Simulation summary

At the revPBE level, L10 NiPt (P4/mmm) (remark: without LO-TO splitting) shows a top zone-centre optical mode of 230 1/cm.
At the MACE-MPA-0 (machine-learned potential) level, SnSi3O8 (P3m1) (remark: without LO-TO splitting) shows a top zone-centre optical mode of 1193 1/cm.
According to MACE-MPA-0 (machine-learned potential), GdNiSb (gadolinium nickel antimonide) (F-43m) (remark: without LO-TO splitting) has a top zone-centre optical mode of 161 1/cm.
According to PET-OMat-S (machine-learned potential), Sr2MnFeO6 (strontium manganese iron oxide) (P4/mmm) (remark: without LO-TO splitting) has a top zone-centre optical mode of 566 1/cm.
At the DFT (PBE) level, Ni2Si (I4/mmm) (on the lattice of Pt2Si) (remark: without LO-TO splitting) shows a top zone-centre optical mode of 240 1/cm.
At the MACE-MPA-0 (machine-learned potential) level, Pb3N2P2 (Pm) (remark: doubtful: it relaxed to a cell whose proportions differ from the given one's by over 8%; without LO-TO splitting) shows a top zone-centre optical mode of 490 1/cm.
According to PBE+D3(BJ), In2S3 (R-3m) (+1.5% biaxial strain in the (0001) plane, other dimensions held) (remark: without LO-TO splitting) has a top zone-centre optical mode of 277 1/cm. As measured, unstrained In2S3 (beta, I41/amd) has a highest zone-centre phonon of 368 cm⁻¹ (300 K, Raman).
According to r²SCAN+rVV10, trigonal Te (P3121) (+1.5% biaxial strain in the (10-10) plane) (remark: without LO-TO splitting) has a top zone-centre optical mode of 136 1/cm. As measured, unstrained Te (P3221) has a highest zone-centre phonon of 142 cm⁻¹ (Raman).